## Y3InC3 in Pmma
r2SCAN results
remark: metallic, and in good metals electrons carry most of the heat
bulk-to-shear modulus ratio: 1.63
vl: 5.37 km s⁻¹
transverse acoustic velocity: 3.12 km s⁻¹
average speed of sound: 3.47 km s⁻¹
Debye temperature TD: 389 K
minimum lattice thermal conductivity κ_min: 0.92 W/(m·K)

## Pd3AuSn in C2/c
r2SCAN results
average net Bader charge per Pd atom: -0.19 e
average net Bader charge per Au atom: -0.29 e
average net Bader charge per Sn atom: 0.86 e

## Cs6InAs3 in P21/m
r2SCAN+rVV10 results
energy separation ΔE to the next valence band: 0.00 eV

## NaInW2O8 in P2/c
r2SCAN results
atomic volume: 12.3 A^3/atom
experiment: volume 12.27 Å³/atom (diffraction)